| compound | space group | system | expt. | method | remark | result |
|---|---|---|---|---|---|---|
| CrP₂ | #12 | hole transport | - | r²SCAN + spin-orbit coupling | The undoped crystal's own electrons and holes change the coefficient by 10 μV/K or more up to 10²¹ per cm³ at 300 K, up to 10²¹ at 600 K and up to 10²¹ at 900 K, and the second set's often at heavier doping and lower temperature too. Those values hang on the overlap, and on giving electrons and holes the same relaxation time. r2SCAN can close a real gap. HSE06 gives these bands no gap | highest power factor over relaxation time (300 K) 1.1 ×10¹⁰ W/(m K² s); highest power factor over relaxation time (600 K) 2.8 ×10¹⁰ W/(m K² s); highest power factor over relaxation time (900 K) 3.0 ×10¹⁰ W/(m K² s) |
| Ba3MgTiWO9 | P63mc | - | - | DFT-r2SCAN | - | powder d 1.10 pm/V; largest d with pump and harmonic polarised alike 2.60 pm/V; Miller ratio 0.035 pm/V |
| Ag₂KPS₄ | #121 | - | - | DFT-r2SCAN | - | electronic permittivity 5.35; ionic permittivity 4.01; refractive index 2.31; birefringence 0.148; reflectance below the gap 0.157; electronic polarisability 25.6 Å³ per formula unit |
| MgO₁₀V₄ | #38 | - | - | r²SCAN+U | - | volume 13.5 Å³ per atom |
| F₁₁NaPdZr₂ | #12 | - | - | DFT-HSE06 | - | electronic permittivity 2.24; refractive index 1.50; birefringence 0.017; reflectance below the gap 0.040; electronic polarisability 15.7 Å³ per formula unit |
| AlCdGd₃S₇ | #173 | at a temperature of 600 K | - | DFT-r2SCAN | - | cubic forces at classical thermal displacements percent of harmonic 25; four phonon percent of heat carrying phonons scattering 11; tunnelling percent of conductivity 34 |
| Ba₅O₁₄V₅ | #12 | - | - | PBEsol+U | - | strongest infrared line 850 cm-1; strongest infrared line's intensity 4839 km/mol; total infrared intensity 21958 km/mol; highest polar longitudinal frequency 906 cm-1 |
| MgVF4 | Cmmm | at 600 K | - | r²SCAN+U | - | cubic forces at classical thermal displacements percent of harmonic 29; four phonon percent of heat carrying phonons scattering 19; tunnelling percent of conductivity 7 |
| MgGa2Se4 | I-4 | - | size of the birefringence = 0.048 (at 546 nm, polarizing microscope with Berek compensator) | DFT-HSE06 | - | electronic permittivity 5.75; refractive index 2.40; birefringence 0.057; reflectance below the gap 0.169; electronic polarisability 25.7 Å³ per formula unit |
| MoS₆Se₂W₃ | #156 | - | - | r²SCAN and r²SCAN+rVV10 | signs depend on the cell's orientation | Pockels coefficient (r33) 0.25 pm/V; Pockels coefficient (r51) 0.10 pm/V; Pockels coefficient (r13) 0.04 pm/V; Pockels coefficient (r22) 0.01 pm/V |
| anti-ThCr2Si2-type BiLa₂O₂ | - | - | - | DFT-r2SCAN | has imaginary modes | most imaginary phonon frequency -29 cm-1 |
| Al₅N₃O₃ | #25 | at a temperature of 600 K | - | DFT-r2SCAN | - | median free path (heat carriers) 40 nm; median speed (heat carriers) 4.7 km/s; median lifetime (heat carriers) 7.8 ps |
| Co₂HoSi₂ | #139 | - | - | DFT-r2SCAN | - | plasma energy 4.1 eV; root mean square Fermi speed 0.47 ×10⁶ m/s; coupling weighted logarithmic mean phonon energy 24 meV; coupling weighted root mean square phonon energy 32 meV; lambda times mean square phonon energy 180 meV²; phonon energy below which half of lambda lies 25 meV |
| CdO₃Se | #62 | - | - | DFT-r2SCAN | - | highest polar longitudinal frequency 797 cm-1 |
| Cs4CaNi3F12 | R-3m | - | - | r²SCAN+U and HSE06 | - | highest polar longitudinal frequency 478 cm-1 |
| AlCu₂InS₂Se₂ | #1 | - | - | HSE06 + spin-orbit coupling | - | undoped conductivity over relaxation time (best conducting, 900 K) 0.00016 ×10¹⁸ per Ω m s; undoped conductivity over relaxation time (second, 900 K) 0.00015 ×10¹⁸ per Ω m s; undoped conductivity over relaxation time (third, 900 K) 0.00013 ×10¹⁸ per Ω m s |
| AgB3O5 | Pna21 | - | - | DFT-r2SCAN | without LO-TO splitting | top optical phonon 1489 cm⁻¹ |
| FeIn₂S₄ | #121 | at a temperature of 600 K | - | r²SCAN+rVV10 | - | frequency below which heat is carried in 100 nm grains (50%) 46 cm-1; frequency below which heat is carried in 100 nm grains (90%) 81 cm-1 |
| O₆TaVZr | #102 | - | - | r²SCAN+U | - | rms displacement at 298 K (O, c) 0.074 Å; rms displacement at 298 K (O, perpendicular to c) 0.080 Å |
| Ca₂O₈Pt₃ | #166 | hole transport | - | r²SCAN + spin-orbit coupling | The undoped crystal's own electrons and holes change the coefficient by 10 μV/K or more up to 10¹⁸ per cm³ at 900 K, and the second set's often at heavier doping and lower temperature too. Those values hang on the gap, and on giving electrons and holes the same relaxation time. r2SCAN usually makes a gap too narrow. HSE06 gives these bands a gap of 2.98 eV | Seebeck coefficient at 300 K (doping 1e+18 per cm³) 647 μV/K; Seebeck coefficient at 300 K (doping 1e+19 per cm³) 449 μV/K; Seebeck coefficient at 300 K (doping 1e+20 per cm³) 255 μV/K; Seebeck coefficient at 300 K (doping 1e+21 per cm³) 91 μV/K |
| AgBa₂P | #166 | at a temperature of 300 K | - | r²SCAN+rVV10 | - | lattice thermal conductivity (a) 1.1 W/(m K); lattice thermal conductivity (b) 1.1 W/(m K); lattice thermal conductivity (c) 0.92 W/(m K) |
| AsBi₃Te₆ | #160 | - | - | HSE06 + spin-orbit coupling | - | undoped carriers of each sign (300 K) 1.5e+18 per cm³; undoped carriers of each sign (600 K) 9.6e+18 per cm³; undoped carriers of each sign (900 K) 2.8e+19 per cm³ |
| fibrous red phosphorus (P) | - | mobile electrons | - | r²SCAN + spin-orbit coupling | - | highest power factor over relaxation time (300 K) 13 ×10¹⁰ W/(m K² s); highest power factor over relaxation time (600 K) 18 ×10¹⁰ W/(m K² s); highest power factor over relaxation time (900 K) 20 ×10¹⁰ W/(m K² s) |
| F₆FeRb₃ | #225 | - | - | r²SCAN+U | has imaginary modes; without LO-TO splitting | top optical phonon 541 cm⁻¹ |